Calculated properties

[r2SCAN+rVV10] In3AsTe3 (Cm, monoclinic): cell volume per atom = 33.5 Å³/atom
[r2SCAN] Y0.5Gd0.5TaO4 (C2/c, monoclinic), random substitutional alloy: cell volume per atom = 12.4 Å³/atom
[r2SCAN] D023 MnPd3 (I4/mmm): cell volume per atom = 14.9 Å³/atom [observed: volume 14.83 Å³/atom (diffraction)]
[r2SCAN+rVV10] CrSbS4 (C2/m, monoclinic): cell volume per atom = 21.1 Å³/atom
[r2SCAN+rVV10] Pb0.625V0.375O (P4/nmm), random alloy (remark: The cell didn't keep the structure that is given, since its atoms moved up to 1.7 Å from their sites, so its values are those of a distorted form): cell volume per atom = 17.4 Å³/atom
[r2SCAN] V2Nb2SrO11 (Cm, monoclinic): cell volume per atom = 14.8 Å³/atom
[r2SCAN] In2Zn4Ca3 (C2/m, monoclinic): cell volume per atom = 23.0 Å³/atom
[r2SCAN] YP5 (P21/m): cell volume per atom = 20.5 Å³/atom
[r2SCAN] FeHoC2 (Amm2, orthorhombic): cell volume per atom = 12.1 Å³/atom
[r2SCAN] Cu2Cd0.25Mn0.75SiS4 (Pmn21, orthorhombic), random substitutional alloy: cell volume per atom = 18.6 Å³/atom
[r2SCAN+rVV10] HgCa3Cl8 (R-3m, rhombohedral): cell volume per atom = 26.9 Å³/atom
[r2SCAN+U] Y0.75Gd0.25VO3 (Pnma, orthorhombic), random substitutional alloy: cell volume per atom = 11.3 Å³/atom
[r2SCAN] Mg0.25Zn0.75GeAs2 (I-42d, tetragonal), random substitutional alloy: cell volume per atom = 23.1 Å³/atom
[r2SCAN] H-type lanthanum disilicate (P-1, triclinic): cell volume per atom = 13.2 Å³/atom [observed: volume 13.17 Å³/atom (diffraction)]
[r2SCAN] La3Ir0.875Ta0.125O7 (Cmcm, orthorhombic), random substitutional alloy: cell volume per atom = 14.6 Å³/atom
[r2SCAN] Zr3Si0.25As0.75 (P42/n, tetragonal), random substitutional alloy: cell volume per atom = 20.7 Å³/atom
[r2SCAN] Sr6YScB6O18 (R-3, rhombohedral): cell volume per atom = 12.6 Å³/atom [observed: volume 12.62 Å³/atom (diffraction)]
[r2SCAN] Mg0.875Zn0.125GeAs2 (I-42d, tetragonal), random substitutional alloy: cell volume per atom = 24.4 Å³/atom
[r2SCAN] YPtP (P-6m2): cell volume per atom = 19.0 Å³/atom
[r2SCAN+U] Zn1.5Ni0.5P2O7 (C2/m, monoclinic), random substitutional alloy: cell volume per atom = 11.0 Å³/atom
[r2SCAN+rVV10] AuSbS2 (P-1, triclinic): cell volume per atom = 25.5 Å³/atom
[r2SCAN+rVV10] galena (lead(II) sulfide) (Fm-3m, cubic): cell volume per atom = 26.2 Å³/atom [observed: volume 26.06 Å³/atom (250 K, diffraction)]
[r2SCAN] ordered Ba0.8Sr0.2O (I4/m, tetragonal): cell volume per atom = 20.5 Å³/atom
[r2SCAN] SrSn0.625Zr0.375O3 (I4/mcm, tetragonal), random substitutional alloy (remark: The cell didn't keep the structure that is given, since the atoms of one kind of site moved 0.33 Å together, so its values are those of a distorted form): cell volume per atom = 13.5 Å³/atom
[r2SCAN+rVV10] NbSe5 (Cmcm, orthorhombic): cell volume per atom = 24.9 Å³/atom
[r2SCAN+rVV10] zirconium molybdate (P-3m1, trigonal): cell volume per atom = 15.3 Å³/atom [observed: ZrMo2O8 (C2/c): volume 13.00 Å³/atom (diffraction)]
[r2SCAN] AlBa3Ge2 (Pnma, orthorhombic): cell volume per atom = 34.7 Å³/atom
[r2SCAN] Ca3GeO0.25N0.75 (Pm-3m, cubic), random substitutional alloy: cell volume per atom = 21.7 Å³/atom
[r2SCAN] Mn1.5Ti1.5AlC (Pm-3m, cubic), random substitutional alloy: cell volume per atom = 13.6 Å³/atom
[r2SCAN+rVV10] Sn2Ba3P4 (P21/c, monoclinic): cell volume per atom = 30.8 Å³/atom [observed: volume 30.63 Å³/atom (diffraction)]
[r2SCAN+rVV10] antiperovskite La3AlN (Pm-3m): cell volume per atom = 26.3 Å³/atom
[r2SCAN] UTeS (Pnma, orthorhombic): cell volume per atom = 25.0 Å³/atom